Calculated properties

VB4 (#71); AM05; volume: 7.7 Å³ per atom
Mg2HfO4 (#55); PET-MAD-S 1.6 (machine-learned potential); volume: 11.3 Å³ per atom
Lu3Se2SF3 (#155); DFT (PBEsol); volume: 16.5 Å³ per atom
oxygen (O) (#63); r2SCAN+D3(BJ); volume: 11.3 Å³ per atom
CsVN2 (#227); LAK; volume: 18.6 Å³ per atom
Ti2W3 (#166); DFT (LDA); volume: 15.3 Å³ per atom
Ti2VSi2 (#127), under uniaxial strain of -0.5% in the [110] direction; BEEF-vdW; volume: 14.5 Å³ per atom
Ta2Ni4Al3Ge3 (I4/mmm); DFT (r2SCAN); volume: 13.4 Å³ per atom
MgNbZn2 (Fm-3m); BEEF-vdW; volume: 16.8 Å³ per atom
HfTi2SiC4 (#156); DFT (r2SCAN); volume: 13.0 Å³ per atom
solid hydrogen peroxide (HO), (110) in-plane biaxial strain of +2.4%; HSE06+D3 (remark: doubtful: two programs disagree under rVV10); volume: 8.0 Å³ per atom [experiment: unstrained HO (P41212): volume 8.24 Å³/atom (diffraction)]
GaBr2I (#2), P = 4 GPa; BEEF-vdW; volume: 30.5 Å³ per atom
SnPt2SSe5 (#156); r2SCAN+rVV10; volume: 22.4 Å³ per atom
carborundum (SiC) (#24), (001) in-plane biaxial strain of +1%; Tersoff (force field) (remark: doubtful: it relaxed to a cell whose proportions differ from the given one's by over 8%); volume: 11.3 Å³ per atom [experiment: unstrained SiC (R3m): volume 10.34 Å³/atom (diffraction)]
RuMnTe4 (#10); rVV10; volume: 26.0 Å³ per atom
InGa2N2As (#156), (10-10) in-plane biaxial strain of +3.6%; SevenNet-l3i5 (machine-learned potential); volume: 17.3 Å³ per atom
SrCaAu2Al2 (#164); hybrid DFT (HSE06); volume: 23.9 Å³ per atom
YAgSeS (P3m1), 2 + 2 superlattice; DFT (r2SCAN); volume: 24.8 Å³ per atom
VTaC2 (#99); DFT (PBEsol); volume: 10.0 Å³ per atom
TiNiPd2 (#22); DFT (r2SCAN); volume: 13.8 Å³ per atom
Sc5Ga3N8 (#99); PET-MAD-S 1.6 (machine-learned potential); volume: 10.7 Å³ per atom
Sn2GePb5 (#6); DFT (r2SCAN); volume: 37.8 Å³ per atom
tritin tetranitride (Sn3N4) (#166); DFT (LDA); volume: 12.6 Å³ per atom
Pb2Zn3Se3Te2 (#160); MACE-MPA-0+D3(BJ) (machine-learned potential); volume: 30.6 Å³ per atom
ScMnNiPt (#216); MS2; volume: 15.1 Å³ per atom
elpasolite Cs2LiLuCl6; DFT (PBEsol); volume: 27.2 Å³ per atom
lithium niobate-type magnesium titanium trioxide, under uniaxial strain of -1% in the [11-20] direction; DFT (r2SCAN); volume: 10.1 Å³ per atom [experiment: unstrained MgTiO3 (R-3): volume 10.25 Å³/atom (diffraction)]
LaHg3Al (#107); r2SCAN+SOC; volume: 23.8 Å³ per atom
fluorite-type platinum dialuminide, under uniaxial strain of +2.4% in the [111] direction; DFT (PBEsol); volume: 17.2 Å³ per atom [experiment: unstrained PtAl2 (Fm-3m): volume 17.20 Å³/atom (diffraction)]
PtNi3 (#166); DFT (r2SCAN); volume: 11.9 Å³ per atom
Mg4IrAgGe2 (P-6m2); DFT (r2SCAN); volume: 18.1 Å³ per atom
CaPdAl (#129); DFT (r2SCAN); volume: 21.4 Å³ per atom